Formula & Symmetry & Functional & Result & measured \\
\hline
Nb$_{14}$RhGa & #65 & DFT-r2SCAN & shortest Nb–Rh distance 2.77 angstrom; nearest-neighbour Nb–Nb distance 2.78 angstrom; shortest Nb–Ga distance 2.83 angstrom & - \\
ZrPdCu & #107 & DFT-r2SCAN & ΔE$_f$ -0.51 eV/atom & - \\
NiS$_6$F$_2$ & #12 & r²SCAN+rVV10 & ΔE$_f$ -0.55 eV/atom & - \\
Y$_2$ScMgC & #123 & DFT-r2SCAN & modulus of rigidity 51.0 GPa; elastic modulus 124 GPa; Poisson's coefficient ν 0.22; density 3.73 g/cc; bulk modulus (K) 74.0 GPa; universal anisotropy index (5G_V/G$_R$ + K$_V$/K$_R$ − 6) 0.06 & - \\
SbPOF$_8$ & #14 & r²SCAN+rVV10 & average Bader volume per Sb atom 8.3 Å^3; average Bader volume per P atom 2.5 Å^3; average Bader volume per O atom 15.7 Å^3; average Bader volume per F atom 15.5 Å^3 & - \\
C$_6$H$_4$N$_2$O$_4$ & #14 & r²SCAN+rVV10 & electron effective mass along b 1.4 m_0; conduction-band effective mass along a 3.7 m_0 & - \\
YPd$_8$Ga$_4$ & #139 & DFT-r2SCAN & number of 4d electrons per yttrium atom in filled states 1.8; occupied Y 4d band centre relative to E$_F$ -3.05 eV; number of 4d electrons per palladium atom in filled states 9.3; occupied Pd 4d band centre relative to E$_F$ -3.16 eV; number of 4s electrons per gallium atom in filled states 1.0; occupied Ga 4s band centre relative to E$_F$ -7.54 eV & - \\
CaInSb & #139 & r²SCAN+rVV10 & calculated band gap including spin-orbit coupling 0.00 eV & - \\
CaLa2Te4 & I-42d & r²SCAN+rVV10 & elastic constant C$_{11}$ 98.9 GPa; elastic constant C$_{12}$ 23.0 GPa; elastic constant C$_{13}$ 25.6 GPa; elastic constant C$_{33}$ 90.9 GPa; elastic constant C$_{44}$ 20.6 GPa; elastic constant C$_{66}$ 22.3 GPa & - \\
Ba$_3$CrN$_3$ & #63 & DFT-r2SCAN & shortest Cr–N distance 1.73 angstrom; shortest Ba–N distance 2.72 angstrom & - \\
AcMnO$_4$ & #141 & r²SCAN+U shifted to the HSE06 gap & threshold energy for direct absorption of 1 per micrometer 3.13 eV; calculated absorption edge offset above E$_g$ 0.10 eV; threshold energy for direct absorption of 10 per micrometer 3.13 eV; optical absorption coefficient for vertical transitions at a wavelength of 589 nm 0.00 per μm; ideal solar cell efficiency for a 0.5 μm thick absorber with direct absorption only 3.0 % & - \\
Sc$_2$Pt$_2$Si$_3$ & #63 & DFT-r2SCAN & volume per atom 16.4 A^3/atom & - \\
Ag$_2$CuBrCl$_3$ & #166 & r²SCAN+U & volume per atom 22.8 A^3/atom & - \\
ZrP2S8 & P-4n2 & r²SCAN+rVV10 & calculated minimum direct band gap 1.60 eV & - \\
Cu$_3$Au$_4$ & #12 & DFT-r2SCAN & D(E$_F$) with spin-orbit interaction 0.29 per eV per atom & - \\
V$_2$GaSn$_2$ & #64 & DFT-r2SCAN & volume per atom 17.8 A^3/atom & volume 17.69 Å³/atom (diffraction) \\
CrPt$_6$Cu & #123 & DFT-r2SCAN & elastic constant C$_{11}$ 329 GPa; elastic constant C$_{12}$ 197 GPa; elastic constant C$_{13}$ 197 GPa; elastic constant C$_{33}$ 321 GPa; elastic constant C$_{44}$ 107 GPa; elastic constant C$_{66}$ 102 GPa & - \\
Y$_3$ZnAl$_3$Sn$_2$ & #189 & DFT-r2SCAN & average partial charge on yttrium by Bader partitioning 1.53 e; average partial charge on zinc by Bader partitioning -1.32 e; average partial charge on aluminum by Bader partitioning 0.20 e; average partial charge on tin by Bader partitioning -1.93 e & - \\
Zr$_2$O & #58 & DFT-r2SCAN & volume per atom 15.9 A^3/atom & - \\
CaCu5-type YCu$_5$ & - & DFT-r2SCAN & unscreened Drude plasma frequency ħω_p 6.05 eV; lowest unscreened intraband plasma energy over electric-field directions 4.90 eV; lowest plasmon energy ħω_pl 12.47 eV; negative of the ratio of the real to the imaginary part of the permittivity at 633 nm 0.87; absorptance averaged over the solar spectrum in the opaque limit 28 %; visible transmittance T$_{vis}$ at a film thickness of 10 nm 38 % & - \\
Mn$_4$SiO$_4$(TeO$_3$)Br$_2$ & #11 & r²SCAN+U+rVV10 & B/G 3.22; longitudinal sound velocity v$_L$ 4.48 km s⁻¹; speed of sound (transverse waves) 2.10 km s⁻¹; mean sound velocity v$_m$ 2.36 km s⁻¹; Debye temperature θ$_D$ 284 K; minimum phonon thermal conductivity 0.79 W/(m K) & - \\
La$_3$Rh$_8$Pd & #166 & DFT-r2SCAN & V$_{zz}$ at the Pd nucleus -12.2 ×10²¹ V/m²; palladium electric field gradient (EFG) asymmetry parameter 0.00; absolute value of eQV_zz/h at the palladium nucleus 195 MHz; position of the highest-frequency peak in the palladium NQR spectrum 58.5 MHz & - \\
Mg$_8$PdZn$_2$ & #12 & DFT-r2SCAN & CIELAB lightness 92; color coordinate a* 0.00; CIE 1976 b* coordinate 0.00; C*$_{ab}$ 0.00 & - \\
Cs2SrCl4 & Pbam & r²SCAN+rVV10 shifted to the HSE06 gap & threshold energy for direct absorption of 1 per micrometer 6.29 eV; calculated absorption edge offset above E$_g$ 0.06 eV; threshold energy for direct absorption of 10 per micrometer 7.20 eV; optical absorption coefficient for vertical transitions at a wavelength of 589 nm 0.00 per μm; ideal solar cell efficiency for a 0.5 μm thick absorber with direct absorption only 0.0 % & - \\